Within Boltzmann equation in r²SCAN, with Be's mass set to 65.4, CuBe2GaTe4 (space group I-42m) (temperature: 300, mass of: Be, mass: 65.4) is found to have a share of κ_lat due to interband phonon tunnelling at 300 K (r2SCAN, Boltzmann equation, mass substitution on one element) of 0.71 %, a four-phonon contribution to the total scattering rate of heat-carrying phonons at 300 K with one element's mass modified (BTE, r2SCAN) of 11.1 %, a mean free path above which phonons carry half of the heat at 300 K (Boltzmann transport equation, r²SCAN, altered mass for one element) of 110.6 nm, a r2SCAN phonon thermal conductivity in the a direction at 300 K from Boltzmann transport theory with one element's mass artificially altered of 16.75 W/m-K, a r2SCAN lattice thermal conductivity κ_lat in the b direction at 300 K from the Boltzmann transport equation with one element's mass altered of 16.75 W/m-K and a c-axis lattice thermal conductivity at 300 K from the Boltzmann transport equation in r2SCAN with the atomic mass of one element altered of 14.60 W/m-K.
Within r²SCAN, Ti2NbC (space group C2/m) is found to have a computed electronic band gap of 0.00 eV.
Hf11Ga10 (space group I4/mmm) was studied in r²SCAN, where its avg. imaginary dielectric constant from band-to-band transitions (800–2500 nm) equals 38.2, its mean absorption cross section per unit volume of a small sphere in water at wavelengths from 700 to 1350 nm equals 4.2 μm² per μm³ and its mean absorption cross section per unit volume of a small sphere in water at wavelengths from 400 to 700 nm equals 14.6 μm² per μm³.
melilite-type Sr2ZnGe2OS6 was studied in a photodiode's simulation (drift-diffusion, with HSE06's gap and AMSET on r²SCAN's bands), where its bandwidth-efficiency product equals 0.00 GHz and its quantum efficiency η at λ = 355 nm equals 0.00 %.
monoclinic lithium metazirconate was studied in PBE0, where its computed direct gap E_g^dir equals 6.35 eV, its calculated density equals 4.20 g/cm^3 and its formation energy with respect to competing phases equals 8 meV per atom. When Li2ZrO3 (C2/c) is measured, the smallest direct gap is 5.5 eV (powder, UV-vis diffuse reflectance) and the density is 4.15 g/cm³.
Within AMSET without the carriers' screening of phonons (r²SCAN's bands fitted to HSE06's, with spin-orbit coupling), MgZn4S5 (space group P3m1) is found to have a POP share of the total electron scattering rate at 600 K (pure crystal) of 95 %, a thermoelectric power factor (PF) anisotropy ratio, best/worst axis, with electron doping optimised for the best axis (AMSET, T = 600 K) of 2.9, an AMSET power factor at 600 K and optimal electron doping along the most favourable axis of 3.4 μW/(cm K²), an electron conductivity σ_n at 600 K (10¹⁹ electrons/cm³, AMSET) of 69 S/cm and an electron drift mobility μ computed using AMSET at a carrier density of 10¹⁹ cm⁻³ and 600 K of 43 cm2/V·s.
The (201) surface plane of Mn5Ga2Si (space group Cmcm) was studied in r²SCAN, where its electron work function equals 4.04 eV.
Within r²SCAN, LaIn5 (space group P4/mmm) is found to have a calculated density of 7.34 g/cm^3, a formation energy with respect to competing phases of 45 meV per atom, an atomisation energy per atom of 3.02 eV/atom and a total density of states (TDOS) at E_F of 0.52 per eV per atom.